formula; space group; functional; cell volume per atom [Å³ per atom]; measured
TlB15As8P8; C2; r²SCANh; 13; -
Mn3InC; Pm-3m; DFT (r2SCAN); 14; -
NiNb2O6 (nickel niobate); C2/c; r²SCAN+U+rVV10; 14; NiNb2O6 (Pbcn): volume 11.09 Å³/atom (diffraction)
Sm2ZnGa3; Fmmm; DFT (r2SCAN); 22; -
Ca9Sn3O2; P-3m1; DFT (r2SCAN); 25; -
Sc2GaVO6; Ibca; r²SCAN+U; 11; -
TiGeSb; P4/nmm; DFT (r2SCAN); 19; volume 18.76 Å³/atom (295 K, diffraction)
Po(NS)(NS2)7(AsF6)8; Cm; rev-vdW-DF2; 16; -
TlF (thallium(I) fluoride); Pm-3m; r²SCAN+rVV10; 18; TlF (Pma2): volume 20.52 Å³/atom (diffraction)
Ga2GeBr8; C2/m; rev-vdW-DF2; 32; -
Pt3Sb2; Ibam; r²SCAN+rVV10; 19; -
antiperovskite Co3InN; -; DFT (r2SCAN); 11; -
Zr2ZnGa2; P4/mbm; DFT (r2SCAN); 18; -
K2PdF4 (potassium tetrafluoropalladate(II)); C2/m; r²SCAN+rVV10; 17; -
Y8NiAl7O24; P-1; r²SCAN0; 10; -
Sc3Sb2S; P-3m1; DFT (r2SCAN); 23; -